Computed values

According to DFT-PBE, a (0001) film of Si3N4 (about 7 Å thick) has a computed direct band gap of 1.926 eV.
According to hybrid DFT (HSE06), a neutral P interstitial (Pᵢ) in AlB₃P₄ (space group P4̄3m) (32-atom cell) has a computed largest energy gap near the Fermi level of 0.600 eV, a computed energy separation between the highest filled and lowest empty states of 0.600 eV, a net μ_spin per cell of 0.999 μB and a maximum local spin moment of 0.160 μB.
According to DFT-PBE, the (110) surface of CoCu₃ (space group Fm3̄m) (6.1 Å film) has a work function Φ of 4.70 eV.
At the DFT (r2SCAN) level, a neutral Ti vacancy in Ti2Cd (space group I4/mmm) (27-atom cell) shows a mean radial displacement of the defect's first coordination shell (positive outward) of -0.026 angstrom and a maximum atomic displacement in the host lattice of 0.056 angstrom.
According to PBEsol+D3, a Hg atom occupying a Ga lattice site (HgGa) (site 1 of 3) in ordered Ga₁.₅Al₀.₅O₃ (space group R3) (1 in 12) has a net μ_spin per cell of 1 μB and a maximum local spin moment of 0.162 μB.
According to DFT-PBEsol, CrTi₅ZrN₇ (space group I4mm) has an a-axis length of 3.017 angstrom and a unit-cell edge length c of 29.62 angstrom.
At the DFT (LDA) level, a (0001)-cut slab of Mg₃Au (about 8 Å thick, with Hg for the outermost Mg) shows a computed band gap of 0.00 eV.
At the DFT-PBEsol level, a neutral Sn antisite on the Si site (SnSi) in ordered Sn₀.₅Si₀.₂₅Ge₀.₂₅C (space group P4̄m2) (32-atom cell) shows a mean radial displacement of the defect's first coordination shell (positive outward) of 0.194 angstrom and a maximum atomic displacement in the host lattice of 0.198 angstrom.
At the PBEsol+D3(BJ) level, the (001) surface of rock-salt CaTe (space group Fm-3m) (18.9 Å film) shows an electron affinity (EA) of 3.14 eV. Experimentally, CaTe (Fm-3m) has an electron affinity of 3.53 eV (temperature dependence of conductivity and thermionic emission).
According to PET-OMat-S (machine-learned potential), a Sb atom occupying a Sn lattice site (SbSn) in Sn₂GeSe₆ (space group P3̄m1) (1 in 8) (remark: doubtful: it includes the strain energy of another functional's geometry) has an energy of substitution of 0.59 eV.
At the DFT-PBE level, the (0001) surface of VAlBi (space group P3₁12) (4.8 Å film) shows a surface energy of 0.47 J m⁻².
According to DFT-PBEsol, SnWO₅ (space group Pmc2₁) has an a-axis length of 3.759 angstrom, a lattice parameter b of 7.682 angstrom and a unit-cell edge length c of 6.390 angstrom.
At the RPBE level, Ni₃IrSi₄ (space group Pm) shows a DOS within ~0.4 eV of EF of 0.286 states/eV per atom.
At the HSE06@PBE level, the (112̄0) surface of BeMgO₂ (space group P3m1) (9.1 Å film) shows an ionization potential (IP) of 6.73 eV.
At the DFT-PBEsol level, a neutral Zr vacancy in HfZrO4 (space group P-4m2) (24-atom cell, from the pure elements) shows a ΔEf of 16.47 eV.
According to rigid-ion Morse (force field), Ba₃Ti₂SnO₉ (space group Cmmm) has an average volume per atom of 13.2 A^3/atom.
According to DFT-PBEsol, a neutral Ge antisite on the C site (GeC) in Si₂CGe (space group P6₃mc) (32-atom cell) (remark: doubtful) has a DOS within ~0.4 eV of EF of 0.197 states/eV per atom.
According to rev-vdW-DF2, the (010) surface of La₂HgPbSi₂ (space group Imm2) (9.1 Å film) (remark: doubtful: it includes the strain energy of another functional's geometry) has a surface energy of 0.77 J m⁻².
According to DFT-PBE, InAlS3 (space group R3c) has an effective mass of electrons of 0.13 mₑ.
At the DFT-PBEsol level, Hf5Co4Ni (space group P4/mmm) shows a DOS within ~0.4 eV of EF of 0.930 states/eV per atom and a spin polarisation near the Fermi level of -3.19 %.
According to DFT-PBEsol, a S atom occupying an As lattice site (SAs) in B₂NAs (space group P4̄m2) (25% S) has a computed energy separation between the highest filled and lowest empty states of 0.000 eV.
At the DFT (r2SCAN) level, the (112̄0) surface of delafossite PdCoO₂ (space group R3̄m) (7.0 Å film) shows a work function Φ of 4.53 eV. In experiments on PdCoO2 (R-3m), the work function is 7.8 eV (single crystal, (0001) face, scanning tunnelling microscopy).
At the optB86b-vdW level, a neutral H interstitial defect (Hᵢ) in Sn₂Si₅Ge₇ (space group Imm2) (28-atom cell, from the pure elements) (remark: doubtful: it includes the strain energy of another functional's geometry) shows a ΔEf of 1.20 eV.
According to r2SCAN+rVV10, an atomically thin sheet of ordered InSe₀.₅S₀.₅ (space group R3m) (1 layer) (remark: doubtful) has an ionization potential (IP) of 6.57 eV.
At the DFT-PBE level, Mo₅Ge₃ (space group I4/mcm) shows a DOS within ~0.4 eV of EF of 0.683 states/eV per atom.
According to DFT-PBEsol, the (100) surface of Sr₂FeO₃Cl (space group P4/nmm) (9.7 Å film) (remark: not the ground state) has a computed band gap of 0.00 eV.
At the HSE06@PBE level, the (010) surface of K2PtS2 (space group Immm) (10.3 Å film) shows a computed band gap of 1.31 eV.
At the MACE-MPA-0 (machine-learned potential) level, an atomically thin sheet of VSnSe₂S₂ (remark: doubtful: the cell and its end members may not have kept one structure) shows an enthalpy of mixing from the two-dimensional end members VSnSe₄ and VSnS₄ of the same structure type of -2.708 meV per atom.
According to DFT-PBEsol, the (101̄0) surface of Ti₂CO (space group R3̄m) (4.3 Å film) has a surface energy of 3.17 J m⁻².
At the DFT-PBEsol level, an Al atom occupying a Si lattice site (AlSi) in 3C-silicon carbide (1 in 27) shows an a-axis length of 4.376 angstrom, an average distance from the dopant site to its 4 nearest neighbors of 1.980 angstrom and a volume change per atom of 0.609 %.
According to DFT (r2SCAN), Ca₂Si₃C (space group R32) has a DOS within ~0.4 eV of EF of 0.245 states/eV per atom.
According to DFT-PBE, IrCo₃ (space group P6̄m2) has a DOS within ~0.4 eV of EF of 1.133 states/eV per atom, a spin polarisation near the Fermi level of -18.70 % and a maximum local spin moment of 1.666 μB.